| formula | symmetry | method | calculated band gap Eg [eV] | experimental value |
|---|---|---|---|---|
| β-gallium(II) selenide | - | HSE06+D3 | 1.8 | band gap 2.0 eV |
| GaAgRb2I6 | P21/c, no. 14 | DFT-HSE06 | 1.0 | - |
| ReBi2O6F | Cc, no. 9 | DFT-HSE06 | 3.4 | - |
| Zr2Br3Cl | Cm | DFT-HSE06 | 0.9 | - |